Calculated properties

Calculations on the ZnCdSSe (010) surface (Pm) (10.1-Å-thick slab) with HSE06 hybrid DFT yield a calculated E<sub>g</sub>^dir of 2.761 eV. As measured, Cd0.5Zn0.5S0.5Se0.5 (wurtzite, P63mc) has a band gap of 2.43 eV (film, 300 K, optical transmission). With AM05, we obtain for a zirconium dopant on a titanium site (5-fold site) in Ti<sub>2</sub>HfGeO<sub>8</sub> (Cm) (substituted fraction x = 1/6) (remark: doubtful: it includes the strain energy of another functional's geometry) a substitution energy E<sub>sub</sub> of -0.96 eV. With r2SCAN meta-GGA, we obtain for the La-Ga-Al compound La<sub>5</sub>Ga<sub>4</sub>Al (P4/mmm) a unit-cell edge length a of 3.769 Å and a c lattice constant of 19.00 Å. With r2SCAN meta-GGA, we obtain for Mg substituting for Bi (12-fold site) in In5Sn2Bi5 (C2/m) (1 in 15) an electronic density of states near the Fermi level (within about 0.4 eV) of 0.483 states/eV per atom.